First-principles data

- In2PAs (I-42d), biaxially strained by +0.8% in the (100) plane: PET-MAD-S 1.6+D3(BJ) (machine-learned potential) V/N 26.8 Å3/atom
- InGaS3 (P63/mmc): MACE-MPA-0 (machine-learned potential) V/N 21.5 Å3/atom
- Pb2Si (Imm2): r2SCAN meta-GGA V/N 33.6 Å3/atom
- Ti2ZrHfO8 (Pmm2), external pressure of 7.5 GPa: DFT (PBEsol) V/N 9.9 Å3/atom
- ZrTiO4 (Pmn21), -2% biaxial strain in the (001) plane: PET-MAD-S 1.6 (machine-learned potential) V/N 18.5 Å3/atom
- beta-GeTe: SevenNet-0 (machine-learned potential) V/N 27.1 Å3/atom [experiment: volume = 27.27 Å³/atom (diffraction)]
- AgAsF4 (Cmmm): DFT (PBEsol) V/N 15.6 Å3/atom
- NbScO4 (I-4m2): MACE-MPA-0 (machine-learned potential) V/N 13.7 Å3/atom
- Al2MgSiO6 (P-3m1): PBE+D3(BJ) V/N 10.2 Å3/atom
- NiMnB2P2 (Pm), biaxially strained by +1.2% in the (010) plane: MACE-MPA-0 (machine-learned potential) V/N 10.7 Å3/atom
- cubic HfO2 (Fm-3m): DFT (PBEsol) V/N 10.5 Å3/atom [experiment: volume = 11.15 Å³/atom (diffraction)]
- AuO2 (Cmcm), biaxially strained by -1.5% in the (001) plane: DFT-LDA (remark: doubtful: it relaxed to a cell whose proportions differ from the given one's by over 8%) V/N 11.3 Å3/atom
- SiO2 (C222_1), +3% uniaxial deformation along [001]: DFT (PBEsol) V/N 15.7 Å3/atom [experiment: unstrained SiO2 (C2221): volume = 15.08 Å³/atom (diffraction)]
- Ga5BiAl2O12 (R3): DFT (PBEsol) V/N 10.1 Å3/atom
- In3AlSc2Y2N8 (P2), +0.75% uniaxial deformation along [001]: DFT (PBE) V/N 12.7 Å3/atom
- Nb2TiHfN4 (P2/m): PET-OMat-S (machine-learned potential) V/N 10.9 Å3/atom
- CrNiO4 (Cmcm), biaxially strained by +1.6% in the (001) plane: MACE-MPA-0 (machine-learned potential) V/N 12.5 Å3/atom [experiment: unstrained CrNiO4 (Cmcm): volume = 11.57 Å³/atom (diffraction)]
- cinnabar HgTe (P3_121): DFT (PBEsol) (remark: doubtful) V/N 30.0 Å3/atom [experiment: HgTe (F-43m): volume = 34.01 Å³/atom (diffraction)]
- Si2SnGe (P31m), biaxially strained by -3% in the (0001) plane: DFT (PBEsol) V/N 22.8 Å3/atom
- TiHf3N4 (Cmmm), biaxially strained by -1% in the (100) plane: r2SCAN meta-GGA V/N 10.9 Å3/atom
- Ag3Rb5 (P3m1): DFT (PBE) V/N 59.5 Å3/atom
- Bi2Te3 (R-3m): PBE+D3 V/N 34.4 Å3/atom [experiment: volume = 33.87 Å³/atom (diffraction)]
- Ge3Si3N8 (Pm), +1.5% uniaxial strain along [100]: DFT (PBEsol) V/N 11.5 Å3/atom
- TaSbSe5 (I4mm): DFT (PBEsol) V/N 44.7 Å3/atom